DFT results

MnTe (manganese monotelluride) (space group P6₃/mmc) by DFT (PBEsol) (remark: not the ground state) → near-Fermi-level density of states (DOS, window half-width ≈ 0.4 eV) 0.927 states/eV per atom, spin polarization P close to the Fermi level -32.83 %, maximum local spin moment 3.611 μB; vs experiment: ordered moment 4.62 μB (for Mn, at 2 K, by neutron diffraction, on a single crystal)